Computed values

Calculations on substitutional Ga on the Al site ($\mathrm{Ga_{Al}}$) (6-fold site) in sillimanite (Al$_{2}$SiO$_{5}$) (1 in every 8 substituted) with SCAN+rVV10 yield a calculated largest gap near E$_{F}$ of 5.538 eV and a calculated energy gap between occupied and unoccupied states of 5.538 eV. When undoped Al2SiO5 (Pnma) is measured, the band gap is 9.1 eV (single crystal, XPS valence edge plus core-level electron energy loss onset). Calculations on Na substituting for Ba (20-fold site) in orthorhombic Ba2SiO4 (space group Pnma) (1 in 8) with BEEF-vdW yield a calculated largest gap near E$_{F}$ of 4.411 eV and a calculated energy gap between occupied and unoccupied states of 0.000 eV. Calculations on neutral antisite In on the Ga sublattice ($\mathrm{In_{Ga}}$) (site 5 of 6) in InGa$_{6}$Sb$_{7}$ (space group Cm) (simulation box of 42 atoms) with HSE12 yield a calculated largest gap near E$_{F}$ of 0.727 eV and a calculated energy gap between occupied and unoccupied states of 0.727 eV. Calculations on CdHgZn$_{2}$Te$_{4}$ (space group Pm) with vdW-DF3-opt1 yield a calculated largest gap near E$_{F}$ of 0.230 eV and a calculated energy gap between occupied and unoccupied states of 0.230 eV. With HSE06, we obtain for substitutional Al on the In site ($\mathrm{Al_{In}}$) in InGa$_{3}$As$_{2}$Sb$_{2}$ (space group C2) (1 in every 4 substituted) a calculated largest gap near E$_{F}$ of 0.806 eV and a calculated energy gap between occupied and unoccupied states of 0.806 eV. With HISS, we obtain for manganese silicon telluride (space group P-31c) (remark: not the ground state) a calculated largest gap near E$_{F}$ of 1.240 eV, a calculated energy gap between occupied and unoccupied states of 1.240 eV and a maximum local spin moment of 4.739 μ_B. Measurements on it find an ordered moment of 4.55 μB (for Mn, neutron diffraction). Calculations on high-pressure δ-vanadia with r²SCANh yield a calculated largest gap near E$_{F}$ of 2.386 eV and a calculated energy gap between occupied and unoccupied states of 2.386 eV. As measured, V2O5 (Pmmn) has a band gap of 2.06 eV (powder, diffuse reflectance). Calculations on neutral antisite Hg on the Te sublattice ($\mathrm{Hg_{Te}}$) in HgTeSe$_{2}$ (space group C2/m) (simulation box of 36 atoms) with optB88-vdW yield a calculated largest gap near E$_{F}$ of 0.283 eV and a calculated energy gap between occupied and unoccupied states of 0.283 eV. Calculations on substitutional Lu on the Hf site ($\mathrm{Lu_{Hf}}$) in HfSi$_{2}$C$_{3}$ (space group Imm2) (1 in every 9 substituted) with r²SCAN+rVV10 yield a calculated largest gap near E$_{F}$ of 0.324 eV and a calculated energy gap between occupied and unoccupied states of 0.000 eV. With r2SCAN, we obtain for substitutional Ge on the Al site ($\mathrm{Ge_{Al}}$) in HgGaAlTe$_{4}$ (space group I-4) (1 in every 5 substituted) a calculated largest gap near E$_{F}$ of 0.699 eV and a calculated energy gap between occupied and unoccupied states of 0.095 eV. Calculations on neutral interstitial N ($\mathrm{N_{i}}$) in ScIn$_{6}$GaN$_{8}$ (space group Pm) (simulation box of 32 atoms) with HSE12s yield a calculated largest gap near E$_{F}$ of 0.967 eV, a calculated energy gap between occupied and unoccupied states of 0.967 eV, a total spin magnetic moment of the cell of 1 μ_B and a maximum local spin moment of 0.324 μ_B. With HSE06, we obtain for Cu substituting for Cd in CdHgZn2S4 (space group Pm) (1 in 4) a calculated largest gap near E$_{F}$ of 0.843 eV, a total spin magnetic moment of the cell of 1 μ_B and a maximum local spin moment of 0.491 μ_B. With HISS, we obtain for a neutral vacant S site ($\mathrm{Va_{S}}$) (5-fold site) in CsPS$_{3}$ (space group Immm) (simulation box of 40 atoms) a calculated largest gap near E$_{F}$ of 3.196 eV and a calculated energy gap between occupied and unoccupied states of 3.196 eV. Calculations on CaF2 (space group Fm-3m) with HSE06 yield a calculated largest gap near E$_{F}$ of 9.350 eV and a calculated energy gap between occupied and unoccupied states of 9.350 eV. Measurements on CaF2 (Fm-3m) find a band gap of 12.6 eV. With r²SCAN+rVV10, we obtain for Al substituting for Zn (site 4 of 5) in MgHg2Zn5S8 (space group P3m1) (1 in 15) a calculated largest gap near E$_{F}$ of 0.832 eV and a calculated energy gap between occupied and unoccupied states of 0.000 eV. With HSE06, we obtain for neutral interstitial As ($\mathrm{As_{i}}$) in Al$_{2}$AsBi (space group I-42d) (simulation box of 32 atoms) a calculated largest gap near E$_{F}$ of 0.484 eV and a calculated energy gap between occupied and unoccupied states of 0.000 eV. Calculations on substitutional Te on the Se site ($\mathrm{Te_{Se}}$) in nickel(II) selenate (space group Cmcm) (1 in every 6 substituted) with HSE06 yield a calculated largest gap near E$_{F}$ of 3.612 eV, a calculated energy gap between occupied and unoccupied states of 3.612 eV, a total spin magnetic moment of the cell of 12 μ_B and a maximum local spin moment of 1.754 μ_B. Calculations on a neutral vacant Ti site ($\mathrm{Va_{Ti}}$) (site 2 of 3) in HfTi$_{3}$O$_{8}$ (space group Cm) (simulation box of 36 atoms) with r²SCAN+rVV10 (remark: doubtful) yield a calculated largest gap near E$_{F}$ of 1.889 eV. Calculations on RbLaMo2O8 (space group P4/nnc) with HSE06 yield a calculated largest gap near E$_{F}$ of 5.545 eV and a calculated energy gap between occupied and unoccupied states of 5.545 eV. With GW (G0W0@r²SCAN), we obtain for a neutral P vacancy (site 1 of 2) in K2P3 (space group Fddd) (40-atom cell) (remark: doubtful) a calculated largest gap near E$_{F}$ of 1.457 eV. Calculations on substitutional Fe on the Si site ($\mathrm{Fe_{Si}}$) in monoclinic Cu$_{2}$SiS$_{3}$ (1 in every 6 substituted) with HSE06 (remark: doubtful) yield a calculated largest gap near E$_{F}$ of 1.266 eV. As measured, undoped Cu2SiS3 (Cc) has a band gap of 2.56 eV (powder). Calculations on substitutional Lu on the W site ($\mathrm{Lu_{W}}$) in 2H-tungsten(IV) sulfide (space group P6$_{3}$/mmc) (1 in every 8 substituted) with HSE06+D3(BJ) (remark: doubtful: the cell isn't fully relaxed) yield a calculated largest gap near E$_{F}$ of 0.552 eV and a calculated energy gap between occupied and unoccupied states of 0.000 eV. In the lab, undoped WS2 (layer-type, P63/mmc) shows a band gap of 1.35 eV. Calculations on La2Zr2GeO9 (space group C2/m) with HSE06 yield a calculated largest gap near E$_{F}$ of 5.463 eV and a calculated energy gap between occupied and unoccupied states of 5.463 eV. Calculations on neutral antisite N on the P sublattice ($\mathrm{N_{P}}$) in GaAl$_{3}$N$_{3}$P (space group Amm2) (simulation box of 64 atoms) with CAM-B3LYP yield a calculated largest gap near E$_{F}$ of 3.429 eV and a calculated energy gap between occupied and unoccupied states of 3.429 eV. Calculations on polonium(IV) oxide (space group Fm-3m) with r2SCAN yield a calculated largest gap near E$_{F}$ of 1.954 eV and a calculated energy gap between occupied and unoccupied states of 1.954 eV. Calculations on a neutral vacant B site ($\mathrm{Va_{B}}$) (site 1 of 2) in CaAlB$_{3}$O$_{7}$ (space group Cmme) (simulation box of 48 atoms) with GW (G0W0@r²SCAN) yield a calculated largest gap near E$_{F}$ of 4.931 eV and a calculated energy gap between occupied and unoccupied states of 2.224 eV. Calculations on a neutral As-on-Sb antisite (site 3 of 4) in Ga5Al3As4Sb4 (space group Cm) (32-atom cell) with HSE06 yield a calculated largest gap near E$_{F}$ of 0.729 eV and a calculated energy gap between occupied and unoccupied states of 0.729 eV. With HSE06, we obtain for InAl3P4 (space group Cm) a calculated largest gap near E$_{F}$ of 2.405 eV and a calculated energy gap between occupied and unoccupied states of 2.405 eV. With HSE06, we obtain for a neutral O vacancy (site 1 of 3) in Hf3ZrO8 (space group C2/m) (36-atom cell) a calculated largest gap near E$_{F}$ of 3.161 eV and a calculated energy gap between occupied and unoccupied states of 1.944 eV. With r2SCAN, we obtain for La substituting for Ba in BaCaZnSe3 (space group Cmcm) (1 in 6) a calculated largest gap near E$_{F}$ of 2.038 eV and a calculated energy gap between occupied and unoccupied states of 0.000 eV. Calculations on substitutional Zn on the Fe site ($\mathrm{Zn_{Fe}}$) in SrLaFeSnO$_{6}$ (space group Pc) (1 in every 4 substituted) with DD-RSH-CAM (remark: not the ground state) yield a calculated largest gap near E$_{F}$ of 4.777 eV, a calculated energy gap between occupied and unoccupied states of 0.000 eV, a total spin magnetic moment of the cell of 14 μ_B and a maximum local spin moment of 4.340 μ_B. With HSE06, we obtain for a neutral Te interstitial in Re2SeTe3 (space group P-1) (36-atom cell) a calculated largest gap near E$_{F}$ of 0.654 eV and a calculated energy gap between occupied and unoccupied states of 0.654 eV.